DFT results

At the BLYP level, YCrO4 [I41/amd] shows a C33 of 274 GPa, a C44 of 44.6 GPa and a C66 of 17.7 GPa. According to HSE06+D3, monoclinic Na₃AlF₆ (trisodium hexafluoroaluminate) [P2₁/c] has a high-frequency dielectric constant of 1.81. According to BLYP, chalcopyrite lithium indium telluride has a cell volume per atom of 36.2 Å³/atom. At the evGW0 level, CaFe2O4-type strontium indate (on the r2SCAN structure) shows a calculated minimum direct band gap of 4.09 eV. Experiment gives it a band gap of 3.6 eV (tunnel structure). At the revPBE+D3 level, Fe2MnGa [Fm-3m] shows a cell volume per atom of 11.2 Å³/atom. At the r2SCAN0 level, zinc-blende ZnSe shows a TO phonon frequency at Γ of 208 1/cm. As measured, it has a zone-centre TO phonon of 210 cm⁻¹ (zincblende, 300 K). At the r2SCAN0 level, spinel cobalt chromite [Fd3̄m] shows a calculated minimum direct band gap of 5.33 eV. As measured, it has a band gap of 2.5 eV (single crystal, 10 K, optical conductivity onset from reflectivity). According to r2SCAN, monoclinic SrHI₃O₉ [P2₁/c] has a cell volume per atom of 15.0 Å³/atom. According to HSE06+D3, monoclinic Re₄Si₇ [Cm] has a unit cell dimension a of 22.803 Å, a lattice constant b of 3.087 Å, a unit cell dimension c of 8.197 Å and an interaxial angle β of 92.63 degrees. At the vdW-DF-cx level, CsCl-type cesium iodide [Pm3̄m] (remark: without LO-TO splitting) shows a highest Γ-point phonon frequency of 63 1/cm. Experimentally, CsI (Pm-3m) has a highest zone-centre phonon of 63.71 cm⁻¹ (measured phonon dispersion). At the AM05 level, beta-brass (CuZn) [Pm-3m] shows an incompressibility of 136 GPa. Experiment gives it a bulk modulus of 116.2 GPa (298 K, adiabatic). According to r2SCAN, BaCuTeF [P4/nmm] has a cell volume per atom of 23.0 Å³/atom. According to B3LYP, cubic Bi₄Ge₃O₁₂ (BGO) [I4̄3d] has a calculated minimum direct band gap of 5.30 eV. Experimentally, it has a band gap of 4.1 eV (eulytite, 298 K, approximate). At the r2SCAN+D4 level, halite (table salt) shows an effective isotropic shear modulus μ of 17.6 GPa, a Young's modulus (isotropic average) of 43.6 GPa, a Poisson's ratio of a randomly oriented polycrystal of 0.242, a C11 of 61.7 GPa, a C12 of 11.5 GPa and a C13 of 11.5 GPa. As measured, it has a shear modulus of 14.7 GPa, a Young's modulus of 40 GPa (rock salt), a Poisson's ratio of 0.25 (cubic, polycrystal, 293 K), a C11 of 48.6 GPa (NaCl type, single crystal) and a C12 of 12.4 GPa (single crystal, 298 K, adiabatic). At the r2SCAN level, triclinic Ba₆Al₄(B₆O₁₃)(B₆O₁₄)(BO₃)₂ [P1̄] shows a calculated energy gap of 5.15 eV. At the r2SCAN0 level, zinc-blende gallium(III) arsenide shows a cell volume per atom of 22.4 Å³/atom. When it is measured, the volume is 22.59 Å³/atom (diffraction).